PBEsol predicts that anatase TiO2 with 1 Sr for Ti and 2 interstitial H in 8 formula units (lowest arrangement found, stress-free, space group P2, the ideal anatase cell's axes a ≤ b) (remark: not checked against measurements) has a lattice constant a of 3.748 Å, a unit-cell dimension b of 3.748 Å, a lattice parameter c of 10.649 Å, a V_cell/Z of 37.38 Å³ and a maximum deviation of the cell angles from 90° of 1.1 degrees.
PBEsol gives Zn cluster with 4 atoms on H-covered Si(111), at one H per top Si atom (lowest form found, unreacted with the surface) (remark: the same calculation in r2SCAN+rVV10 missed its lab check) an Eb = [n E_adatom/slab − E_cluster/slab − (n − 1) E_slab]/n of 0.36 eV, a dissociation energy for loss of one atom as an isolated adatom of 0.70 eV, an E/atom above the bulk metal of 1.15 eV, a per-atom atomisation energy of the adsorbed cluster into gas-phase atoms, leaving the clean slab of 0.44 eV and an E_frag (2 + 2 atoms, fragments adsorbed) of 1.03 eV.
HSE06-D3(BJ)//r²SCAN+rVV10 predicts that the reaction Al(C2H5)2* + F* → AlF(C2H5)2(g) at the added Al atom (originally bonded to 5 F) on α-AlF3(01-12) plus one AlF3 unit (1.92 nm² cell) (remark: not checked against measurements; a state may be metastable) has a desorption energy (E_des) of the etch product of 2.85 eV.
vdW-DF2 gives H2O adsorbed on the clean β-Mo2N(001) surface (coverage 0.69 per nm², intact) (remark: the surface is metastable, as it has a lower form) a shortest interfacial O-Mo bond, adsorbate O to substrate Mo of 2.35 Å.
HSE06 on r²SCAN geometries gives InP (F-43m) with Se on 6.25% of the P sites (1.2×10²¹ cm⁻³) (periodic array of neutral dopants, at the undoped r2SCAN+rVV10 lattice, no spin-orbit coupling) (remark: not checked against measurements) a no. of mobile electrons per dopant atom of 1 and a calculated undoped host band gap of 1.389 eV.
r²SCAN with HSE06 band edges gives a phosphorus dopant on a lead site (P_{Pb}) in tetragonal TiPbO3 (P4mm, #99) (with the pure elements as reservoirs) (remark: not checked against measurements) a defect formation enthalpy with the Fermi energy at midgap of 0.67 eV and a q minimizing the formation energy E_f(q) at EF = Eg/2 above the VBM of 1 e.
ωB97M-V//ωB97X-D3(BJ) predicts that the gas-phase dissociative electron attachment e⁻ + InHMe2 → InHMe + CH3⁻ (remark: not checked against measurements) has a thermodynamic energy threshold E_thr at 0 K of 2.70 eV.
PBEsol on r²SCAN+rVV10 geometries predicts that a substrate-free ZrO2 film with a thickness of 6 cation layers, cut parallel to the (100) plane of the polar Pca21 crystal (polar axis c, at +1.5% biaxial strain, bare) (remark: not checked against measurements; it may have no barrier to the lower form; only metastable) has an E_surf (mean of both faces, relative to the equally strained crystal) of 1.44 J/m2, a formation energy from unstrained monoclinic (P21/c) bulk of 476.1 meV per cation and an abs. face-to-face vacuum-level offset of 0.00 eV.
r²SCAN+rVV10 gives the band of the Al-O stretch of O bonded to two Al and Hf (mixed with the skeletal bend at Al bonded to six O; one mode per cell) at the reacting site after the step HfCl4 → HfCl3* + Cl* on Al2O3(0001) (α phase, bare surface) (1.4 nm² cell) (remark: such values missed their lab check in r2SCAN+rVV10; the product may have lower forms; less sure, as it couples to atoms that were held) a harm. freq. of 738 cm⁻¹.
harmonic transition-state theory on optB88-vdW//rev-vdW-DF2 gives the reaction (CH3)3CNH* → (CH3)3CN* + H* on Si-terminated tetragonal WSi2(112) (remark: the same calculation in rev-vdW-DF2 missed its lab check on barriers) a log10 of the rate constant of the forward reaction in s⁻¹ at 200 °C of -2.5, a log10 of the rate constant of the forward reaction in s⁻¹ at 300 °C of 0.1, a log10 of the rate constant of the forward reaction in s⁻¹ at 400 °C of 1.9 and a log10 of the reverse rate constant in s⁻¹ at 300 °C, per site at unit coverages of -0.9.
HISS predicts that interstitial oxygen in low-density amorphous InGaZnO4 (5.53 g/cm³) (at a site where it rests at charge 0 as a peroxide ion, with O bonded to Zn at 2.00 Å, Ga at 2.05 Å, In at 2.38 Å, and O bonded to Zn at 1.97 Å, Zn at 2.11 Å, Fermi level at the conduction band minimum, against ½O2) (remark: a learned potential made the glass; not checked against measurements, and a related check on crystals missed; one site in one model) has a formation energy in charge state 0 of 0.90 eV.
Measurements on CaGe (Cmcm) find a = 4.57, b = 10.832, c = 3.998 Å (single crystal, 200 K, single-crystal X-ray diffraction, on the paper's own axes). RPBE gives CaGe (Cmcm, #63) (axes c < a < b) a lattice constant a of 4.626 Å, a unit cell dimension b of 11.041 Å and a lattice parameter c of 4.077 Å.
rev-vdW-DF2 predicts that N penetration into Ir(111) (the most weakly bound atom of an adsorbed layer of 5.2 N atoms/nm² (3 per cell), with the others left on the surface, from its most stable site on the surface to that up to 2.15 Å deep) (remark: not checked against measurements; metastable, as a structure with two adatoms bonded lies lower) has an overall barrier height excluding zero-point energy of 2.37 eV, a ZPE(TS) − ZPE(IS) of 0.01 eV and a frequency factor at 300 °C of 5.6e+12 s⁻¹.
r²SCAN on r²SCAN+rVV10 geometries predicts that the reaction Si-O + H2O → Si-OH + H-O of one molecule with one Si-O bond in amorphous organosilicate dielectric (SiCOH) averaging 0.33 methyl groups per silicon atom (simulated as Si30C10O55H30) (at one 1.6 Å bond picked as typical, with the attacked Si bonded to 4 O, and the leaving O to 2 Si at an angle of 145° to the bond) (remark: barely checked against measurements; the glass is a bond-switching model; probably about 0.2 eV too low, to judge by coupled cluster on molecules) has an energy of the activated complex relative to the free gas and the bare glass of 1.37 eV and an Ea (from the molecule's lowest state next to the bond) of 1.58 eV.
PBE0-D3(BJ) gives the gas-phase reaction Al(CH3CH(CH2)CH3)2(MeCp) → Al(CH3CH(CH2)CH3)(MeCp)(CH3) + CH3CHCH2 (remark: a bond opens before this saddle, over an unknown barrier) an absolute value of the TS imaginary frequency of 435 cm⁻¹, a TS bond distance of the cleaving C–C bond of 2.147 Å, an Al-C bond length in the transition state (breaking bond) of 2.026 Å and a TS Al···C distance (bond formation) of 2.086 Å.
PBE0-D3(BJ) gives gaseous BEt a dipole moment of the molecule, μ of 3.06 D, an energy of the highest-lying occupied molecular orbital of -6.04 eV, a calculated ε_LUMO − ε_HOMO of 4.55 eV, a zero-point vibrational energy (ZPVE) of 169.0 kJ/mol, a standard absolute molar entropy, 298 K of 271 J/(mol K) and a harmonic wavenumber of the most intense infrared absorption of 1296 cm⁻¹.